[r2SCAN meta-GGA] fluorite-type CoSi2 in Fm-3m, at 1.5 GPa: unit-cell edge length a = 5.300 angstrom, theoretical density = 5.135 g cm⁻³, ⟨dNN⟩ = 2.295 angstrom, minimum first-shell coordination distance d_min of Co = 2.295 angstrom, maximum distance from Co to its first-shell neighbors = 2.295 angstrom, ΔV/V = -0.745 %; vs experiment: CoSi2 (CaF2 structure, Fm-3m) at ambient pressure: a = 5.356 Å (298 K); CoSi2 (Fm-3m) at ambient pressure: density = 4.96 g/cm³ (X-ray)
[RPBE] HfSiO4 (hafnium orthosilicate) in F-43m: mean atomic volume = 23.8 Å^3/atom; vs experiment: HfSiO4 (I41/amd): volume = 10.73 Å³/atom (diffraction)
[MACE-MPA-0+D3(BJ) (machine-learned potential)] wurtzite aluminium antimonide, (0001) biaxial strain, ε = +0.75%: energy relative to the unstrained structure = 1.142 meV atom⁻¹, mean biaxial stress (tension positive) = 0.835 GPa
[r2SCAN meta-GGA] Ta6NbC7 in Immm: E_f = -0.74 eV per atom
[SevenNet-l3i5 (machine-learned potential)] alpha′-CoFe, uniaxial strain ε = +2.4% along [001]: energy relative to the unstrained structure = 0.113 meV atom⁻¹, axial stress under uniaxial loading (tensile positive) = 0.006 GPa
[HSE06@PBE] Sb2SeTe2, two-dimensional crystal, +1% uniaxial strain along the shortest lattice vector, other dimensions fixed (remark: doubtful): conduction band minimum below the vacuum level = 4.45 eV
[LDA+SOC] HfSe2 in Pa-3 (remark: doubtful: it includes the strain energy of another functional's geometry): total energy relative to the octahedrally coordinated 1T polytype = 291.1 meV atom⁻¹
[DFT (PBEsol)] Ni2GeSi in Pmc2_1, uniaxial strain ε = -2.4% along [100]: maximum distance from Si to its first-shell neighbors = 2.733 angstrom, average strain perpendicular to the loading direction = 1.137 %